Computed values

Within r2SCAN, FeGe2 (space group I4/mcm, no. 140) (sheared by +3% between the [110] and [001] axes) is found to have a density of states within about 0.2 eV of the Fermi level of 0.403 states/eV per atom, a spin polarisation near the Fermi level of -8.56 % and a largest spin moment on one atom of 1.957 μB. Measurements on unstrained FeGe2 (I4/mcm) find an ordered moment of 1.2 μB (for Fe). Within MACE-MPA-0 (machine-learned potential), Fe6GaGe (space group P4/mmm, no. 123) is found to have a volume of 12.2 Å³/atom.